La2Ni2Ge in Immm by r2SCAN meta-GGA -> formation energy -0.54 eV/atom
BaCaGe in Pnma by G0W0 with the Wannier-Mott model (from r2SCAN) (remark: with the binding by the Wannier-Mott model) -> calculated optical gap by G0W0 and the Bethe-Salpeter equation 0.74 eV, energy of the lowest direct exciton by G0W0 and the Bethe-Salpeter equation 0.74 eV
Cu5Cr2O10 in P-1 by r2SCAN+U -> bulk modulus 68 GPa
Ca2RuH4 in Cmcm by r2SCAN meta-GGA -> formation energy -0.56 eV/atom
ZrPt8 (301) in I4/mmm by r2SCAN meta-GGA -> work function 5.24 eV
FeCoGa in P-3m1 by r2SCAN meta-GGA -> bulk modulus 156 GPa
ZnHfN2 in P3m1 by r2SCAN meta-GGA -> formation energy -1.17 eV/atom
Si-I by HSE06 hybrid DFT -> volume 20.1 Å³/atom [experimental value: volume = 20.02 Å³/atom (diffraction)]
ordered K0.5Na0.5Cl in R-3m by the RPA on the volume (on PBEsol's orbitals) -> volume by the RPA 26.16 Å³ per atom
Cr4Al in I4/m by the RPA on the volume (on r2SCAN's orbitals) -> volume by the RPA 12.70 Å³ per atom
AsPO5 in P212121 by r2SCAN meta-GGA -> shear modulus 76 GPa, Young's modulus 189 GPa
Y2SiTe in R-3m by G₀W₀@HSE06 with spin-orbit coupling -> inversion energy by G0W0 (negative if inverted) 0.22 eV, margin of the class by G0W0 0.22 eV